First-principles data

DFT (r2SCAN) gives Chevrel Mo$_6$LiS$_8$ a calculated E$_{gap}$ of 0.00 eV. In the lab, Mo6LiS8 (R-3) shows a band gap of 0 eV (a metal, no gap).
hybrid DFT (HSE06) gives AgKS in #70 a calculated E$_{gap}$ of 2.88 eV.
hybrid DFT (HSE06) gives cubic Rb2KBF6 in Fm-3m a calculated E$_{gap}$ of 8.86 eV.
hybrid DFT (HSE06) predicts that RbGeI$_3$ in #221 has a calculated E$_{gap}$ of 0.63 eV.
hybrid DFT (HSE06) gives NiAgCs$_2$F$_6$ in #123 a calculated E$_{gap}$ of 1.01 eV.
r²SCAN+rVV10 predicts that MnLi$_2$I$_4$ in #121 has a calculated E$_{gap}$ of 3.23 eV.
GW (G₀W₀@r²SCAN) gives Cl2O3 in P21 (start: r²SCAN) a calculated E$_{gap}$ of 4.94 eV.
r²SCAN0 gives AlCaCsF$_6$ in #216 a calculated E$_{gap}$ of 10.76 eV.
DFT (r2SCAN) predicts that NaCu4TeSe3 in P-6m2 (no spin) has a calculated E$_{gap}$ of 0.00 eV.
hybrid DFT (HSE06) gives ullmannite-type IrBiSe a calculated E$_{gap}$ of 1.21 eV.
r²SCAN+rVV10 gives Sn$_2$PbBa$_2$S$_5$ in #2 a calculated E$_{gap}$ of 1.65 eV.
hybrid DFT (HSE06) gives Ta$_2$SrO$_6$ in #193 a calculated E$_{gap}$ of 5.97 eV. Measurements on Ta2SrO6 (Pnma) find a band gap of 4.4 eV (powder, diffuse-reflection absorption spectroscopy).
hybrid DFT (HSE06) gives KSbO$_2$ in #15 a calculated E$_{gap}$ of 3.04 eV.
hybrid DFT (HSE06) gives Hg$_3$Tl$_2$Ge$_2$Se$_8$ in #16 a calculated E$_{gap}$ of 1.78 eV.
DFT-PBE predicts that Al$_4$IrTbSi$_2$ in #123 (remark: 4f levels left out) has a calculated E$_{gap}$ of 0.00 eV.
r²SCAN+U predicts that VClF$_2$ in #136 has a calculated E$_{gap}$ of 1.20 eV.